Calculated properties

With revTPSS, we obtain for monoclinic B₄C (Cm) an atomic volume of 7.2 Å³ per atom.
Calculations on AlB2-type TiB₂ (P6/mmm) with r2SCANh yield an atomic volume of 8.4 Å³ per atom. Experiment gives it a volume of 8.59 Å³/atom (diffraction).
With DFT (PBE), we obtain for orthorhombic EuGa₂Se₄ (Fddd) a net magnetic moment μ of 0.50 μ_B/atom.
With MS2, we obtain for Cd2SiO4 (Fddd) an atomic volume of 12.5 Å³ per atom.